Ca4Cu8PbGeAs6 (I-42m) | PET-OMAD-S (machine-learned potential) (remark: without LO-TO splitting) | top zone-centre optical mode 254 cm-1
trigonal ordered Si0.5Ge0.5 (P-3m1, No. 164) | PET-OMAD-S (machine-learned potential) (remark: without LO-TO splitting) | top zone-centre optical mode 461 cm-1 [experiment: Si0.5Ge0.5 (diamond-type random alloy, Fd-3m): highest zone-centre phonon 490 cm⁻¹ (film, 300 K, Raman scattering)]